Compound & Symmetry & Case & Theory & Result & measured \\
\hline
Bi2 Ni2 O5 & P2$_1$/c & - & r²SCAN+U+rVV10 & cell volume per atom 13 A^3/atom & - \\
FeTiO3F & P21 & - & r²SCAN+U & bulk modulus B 174 GPa & - \\
As2 Sb4 Te3 & P-1 & - & r²SCAN+rVV10 & cell volume per atom 30 A^3/atom & - \\
ordered Rb$_{0.5}$K$_{1.5}$NaAlH$_6$ & Pn-3m & - & r²SCAN & cell volume per atom 13 A^3/atom & - \\
In1 N5 Si1 Zr2 & P2$_1$/c & - & r²SCAN & cell volume per atom 12 A^3/atom & - \\
As6 Ca4 O19 & I23 & - & r²SCAN & enthalpy of formation -2.0 eV/atom & - \\
Cu3 In1 & Pm-3m & - & r²SCAN & crystallographic density D$_x$ 9.18 g/cm3; crystal binding energy relative to isolated atoms 3.50 eV/atom; N(E$_F$) 0.276 per eV per atom & - \\
In2 Si2 Sn3 & P1 & - & r²SCAN & energy relative to the most stable decomposition products 62 meV/atom; crystal binding energy relative to isolated atoms 3.35 eV/atom; N(E$_F$) 0.20 per eV per atom & - \\
TaMnRu2 & Fm-3m & - & r²SCAN & magnetic moment 0.0 μ_B/atom & - \\
Ag2 Cr5 V3 & P4mm & - & r²SCAN & cell volume per atom 14 A^3/atom & - \\
disilver selenide & P1 & - & the learned potential PET-MAD, at its own relaxed structure and not DFT's & V$_0$ (MLIP-relaxed structure) 21.08 A^3/atom; formation energy ΔE$_f$ with structures relaxed and evaluated by a machine-learned interatomic potential -0.082 eV/atom; ML-potential decomposition energy (negative if stable, all structures relaxed with the same potential) 49 meV/atom & Ag2Se (P212121): volume 19.86 Å³/atom (290 K, diffraction), formation enthalpy -9 kcal/mol (298 K) \\
As3 Cu1 Ge2 & Cc & - & r²SCAN & crystallographic density D$_x$ 5.45 g/cm3; energy relative to the most stable decomposition products -15 meV/atom; N(E$_F$) 0.03 per eV per atom & - \\
Sr4Mn2NCl9 & I-42m & - & r²SCAN+U+rVV10 & enthalpy of formation -2.3 eV/atom & - \\
Ca4 O2 S4 Ti1 & I4/mmm & no spin & r²SCAN & enthalpy of formation -2.6 eV/atom & - \\
Ta3Fe2Si & C2/m & - & r²SCAN & crystallographic density D$_x$ 13.08 g/cm3; energy relative to the most stable decomposition products 21 meV/atom; crystal binding energy relative to isolated atoms 6.65 eV/atom; N(E$_F$) 0.50 per eV per atom & - \\
F4 Fe3 O2 & P4$_2$/mnm & - & r²SCAN & crystallographic density D$_x$ 4.59 g/cm3; crystal binding energy relative to isolated atoms 4.77 eV/atom; N(E$_F$) 0.828 per eV per atom & - \\